First-principles data

compound  symmetry  measured  method  result
defect chalcopyrite HgGa2S4  I-4  a = 5.49 Å  revPBE+D3  lattice constant a 5.481 angstrom; unit-cell edge length c 10.199 angstrom
Ruddlesden–Popper Sr3Ti2O7  No. 139  a = 3.899, c = 20.31 Å (X-ray and neutron powder diffraction)  HSE06  lattice constant a 3.893 angstrom; unit-cell edge length c 20.284 angstrom
monoclinic CsCdInTe3  No. 15  -  HSE06  lattice constant a 12.741 angstrom; length of lattice vector b 12.741 angstrom; unit-cell edge length c 24.770 angstrom; lattice angle β 97.42 deg
pyrite-type RuSe2  -  a = 5.93 Å (C2 (pyrite type), diffraction)  HSE06  lattice constant a 5.933 angstrom
Ag8SnSe6  Pmn21  a = 7.917, b = 7.822, c = 11.045 Å (on the paper's own axes)  BEEF-vdW  lattice constant a 8.206 angstrom; length of lattice vector b 8.025 angstrom; unit-cell edge length c 11.361 angstrom
rock salt RbF  -  a = 5.63 Å (NaCl structure, x-ray diffraction)  PBE+D3  lattice constant a 5.671 angstrom
trigonal Cr2N  No. 162  a = 4.805, c = 4.479 Å (hexagonal close-packed, N superlattice, N-rich end of homogeneity range)  optB86b-vdW  lattice constant a 4.752 angstrom; unit-cell edge length c 4.376 angstrom
Tl-2212 (Tl2Ba2CaCu2O8)  -  a = 3.855, c = 29.318 Å (single crystal, single-crystal X-ray diffraction)  r²SCANh  lattice constant a 3.850 angstrom; unit-cell edge length c 29.895 angstrom